Computed values

Calculations on Hf2TiO6 in Immm with mBJ (remark: doubtful) yield a directional harmonic mean hole mass ⟨1/mh*⟩⁻¹ of 0.750 m₀.
With PET-OMAD-S (machine-learned potential), we obtain for ordered WS1.5Se0.5 in P3m1 (remark: doubtful: it includes the strain energy of another functional's geometry) an enthalpy of formation of -0.82 eV/atom.
With AM05, we obtain for Zn3Zr in Pm-3m an average DOS within approximately ±0.2 eV of the Fermi level of 0.627 states/eV per atom, a mean carrier speed at the Fermi energy of 4.391 10⁵ m/s, a G_Hill of 66.35 GPa, a Young's modulus (Voigt–Reuss–Hill average) of 168.7 GPa, a single-crystal elastic constant C11 of 173.8 GPa and a single-crystal elastic constant C12 of 97.80 GPa.
Calculations on VWS2Se2 in P-6m2 (at the lattice parameters of WMoS2Se2) with PBE+D3(BJ) yield a net magnetization of 0.14 Bohr magnetons per atom.
Calculations on SnNiRuSi in Pmn21 (under biaxial strain of +1.6% in the (100) plane) with PET-MAD-S 1.6 (machine-learned potential) yield a cell volume per atom of 15.8 Å³/atom.
Calculations on NbRuPb2O6 in P4/mbm with DFT (PBE) yield a net magnetization of 0.10 Bohr magnetons per atom.
Experiment gives unstrained K2SnCl6 (Fm-3m) a highest zone-centre phonon of 322 cm⁻¹ (powder, Raman spectroscopy). Calculations on cubic K2SnCl6 in Fm-3m (+2.25% biaxial strain in the (001) plane) with PET-MAD-S 1.6 (machine-learned potential) (remark: without LO-TO splitting) yield a highest Γ-point phonon frequency of 315 cm^-1.
With PET-MAD-S 1.6+D3(BJ) (machine-learned potential), we obtain for 2H-SnS2 in P-3m1 a cell volume per atom of 22.9 Å³/atom.
Calculations on Hf2TiMoN4 in R3m with DFT (PBE) yield an enthalpy of formation of -1.32 eV/atom.
With r2SCAN meta-GGA, we obtain for LiPtIn2 in Fm-3m a cell volume per atom of 17.6 Å³/atom.
Calculations on MoFe7 in P-6m2 (at p = 4 GPa) with LDA+SOC yield a cell volume per atom of 10.1 Å³/atom.
With DFT (PBEsol), we obtain for ordered Mg0.4Cd0.2Zn0.4O in R3m a directional harmonic mean hole mass ⟨1/mh*⟩⁻¹ of 0.692 m₀.
In the lab, Ni (Fm-3m) at ambient pressure shows a volume of 10.94 Å³/atom (diffraction). With ADP (force field), we obtain for Ni in Fm-3m (at 3 GPa) a cell volume per atom of 10.7 Å³/atom.
Calculations on GaBN2 in P3m1 with PBE0 yield a calculated direct gap Eg,dir of 5.495 eV.
Calculations on PbSc2La2Si in I4mm (at the lattice parameters of La2Sc2GeSi) with r2SCAN meta-GGA yield an average DOS within approximately ±0.2 eV of the Fermi level of 1.137 states/eV per atom.
Calculations on ordered Ba0.5Sr0.5ZrO3 in P4/mmm (under biaxial strain of +2.4% in the (001) plane) with r2SCAN meta-GGA yield a lattice strain Δd/d0 of the (001) planes of -1.091 %.
Calculations on Al5GaAs6 in Pmm2 (under biaxial strain of +1.5% in the (001) plane) with DFT (PBE) yield a cell parameter a of 4.118 Å, a cell length b of 12.36 Å, a c-axis lattice parameter of 5.647 Å, a density of 3.780 g cm⁻³, a mean NN distance of 2.495 Å and a d_min(As–first shell) of 2.493 Å.
Calculations on Si2CGe in P-6m2 (at p = 8 GPa) with DFT-LDA yield a cell volume per atom of 13.8 Å³/atom.
Calculations on Ge2Sn in P3m1 (under biaxial strain of -1.5% in the (0001) plane) with DFT (PBE) (remark: doubtful) yield a ΔE vs. the undeformed cell of 4.437 meV/atom.
With r2SCAN meta-GGA, we obtain for MgGa2PbO6 in R-3 (at 3 GPa) an average electron effective mass of 0.32 m₀.
Calculations on a 2D sheet of BiSnSbTe4 (ε_biax = +1% in plane) with DFT (PBEsol) yield an electron affinity of 4.49 eV.
Calculations on PbHgO3 in R32 (under biaxial strain of +2% in the (0001) plane) with r2SCAN meta-GGA yield a ΔE vs. the undeformed cell of 8.071 meV/atom and a mean in-plane stress σ∥ (positive = tensile) of 4.567 GPa.
Calculations on Zn3CdMg2O6 in P3m1 (under biaxial strain of +1.2% in the (11-20) plane) with PET-OMat-S (machine-learned potential) yield a ΔE vs. the undeformed cell of 2.418 meV/atom and a mean in-plane stress σ∥ (positive = tensile) of 3.101 GPa.
Calculations on GeSi2N4 in Cc with PET-OMAD-S (machine-learned potential) yield a cell volume per atom of 10.2 Å³/atom.